Calculated properties

| Crystal | Space group | System | Method | Remark | Result | expt. |
|---|---|---|---|---|---|---|
| MgZn2O3 (magnesium zinc oxide) | C2221, no. 20 | (110) slab, 12.9 Å film | DFT-PBEsol | - | theoretical band gap 1.37 eV | MgZn2O3 (alloy, P63mc): band gap 3.99 eV (film, optical transmission) |
| TaSn3Se8 (tantalum tin selenide) | P-3m1, no. 164 | neutral selenium-on-tin antisite defect (site 1 of 2), 36-atom cell, from the pure elements | vdW-DF-C09 | doubtful: it includes the strain energy of another functional's geometry | formation energy 1.54 eV | - |
| Hf3V2Se9Te | P3m1, no. 156 | vanadium-site bismuth (next to 6 Se), 1 in 6 | PET-OMat-S (machine-learned potential) | doubtful: it includes the strain energy of another functional's geometry | substitution energy 1.12 eV | - |
| SrCaAg2As2 (strontium calcium silver arsenide) | P-3m1, no. 164 | - | hybrid DFT (HSE06) | - | theoretical smallest direct gap 0.373 eV; hole mass (harmonic mean over directions) 0.064 m_e | - |
| Cs3ReO4 (cesium rhenium oxide) | I-42m, no. 121 | (100) slab, 16.8 Å film | MS-B86bl | - | electron affinity 1.62 eV | - |
| Ca-Mg-La-Pt compound Ca3MgLa2Pt4 | C222, no. 21 | - | SCAN+rVV10 | - | volume 23.8 Å³/atom | - |
| Cs2RuCl6 (cesium ruthenium chloride) | Fm-3m, no. 225 | (110) slab, 7.2 Å film | HISS | - | largest spin moment on one atom 1.634 μB | - |
| Hf-Co-Ni-In compound HfCoNiIn | F-43m, no. 216 | - | PET-OMat-S (machine-learned potential) | - | volume 15.4 Å³/atom | - |
| La-Zn compound La3Zn2 | I4/mmm, no. 139 | (101) slab, 7.3 Å film | DFT (r2SCAN) | - | surface energy 0.97 J/m2 | - |
| Pt3AuSb8 | R-3 | (0001) surface, 3.8 Å film | DFT (r2SCAN) | - | mean distance to the nearest neighbour 2.799 Å; distance between the film's outermost nuclei 1.874 Å; shortest distance between two atoms 2.776 Å | - |
| Au-Al compound Au8Al | C2/m, no. 12 | (100) slab, 17.6 Å film | HISS | doubtful: it includes the strain energy of another functional's geometry | surface energy 1.07 J/m2 | - |
| PbFe2P4O14 | P-1 | - | B3LYP | not the ground state | theoretical widest gap near the Fermi level 3.640 eV; theoretical gap between filled and empty levels 3.640 eV; largest spin moment on one atom 4.189 μB | - |